Sb2O3 (Fd-3m), -0.5% isotropic strain within the (001) plane by MACE-MPA-0+D3(BJ) (machine-learned potential) → atomic volume 17.4 Å3/atom; vs observed: unstrained Sb2O3 (Fd-3m): volume = 17.17 Å³/atom (diffraction)
AgAuPdSn (Pm), at the lattice parameters of AgCuPdSn by r2SCAN+rVV10 → near-Fermi-level density of states (DOS, window half-width ≈ 0.2 eV) 0.326 states/eV per atom
Al2SeS, sheet by optB88-vdW → computed minimum direct energy gap 2.784 eV
Mo2VReS8 (Pmm2), +3% isotropic strain within the (010) plane by r²SCAN → near-Fermi-level density of states (DOS, window half-width ≈ 0.4 eV) 0.358 states/eV per atom
InGaAl3N5 (R3m), +2% biaxial strain in the (0001) plane by PBE → strain along the (0001) plane normal -0.801 %
HgMg5Se2Te4 (P3m1) by PET-OMat-S (machine-learned potential) → bulk modulus K 37 GPa
Nb3Co3Ge2Si (P-62m), -3% isotropic strain within the (10-10) plane by LDA → net magnetic moment μ 0.00 μ_B/atom
B2 NiGa (Pm-3m) by LDA → enthalpy of formation -0.43 eV per atom; vs observed: formation enthalpy = -89.81 kJ/mol (powder, 298 K, direct synthesis calorimetry)
GeSi3 (P3m1) by LDA → lowest zone-center optical phonon frequency (negative if imaginary) 66.93 cm⁻¹
ordered GaP0.75As0.25 (Cm) by GFN1-xTB (tight binding) → ΘD (elastic) 347.1 K
ordered IrGe0.5Si0.5 (P21), +1.5% isotropic strain within the (001) plane by PBE → atomic volume 14.4 Å3/atom
body-centered cubic Ru by rSCAN → near-Fermi-level density of states (DOS, window half-width ≈ 0.2 eV) 1.849 states/eV per atom, energy relative to hcp 650.4 meV/atom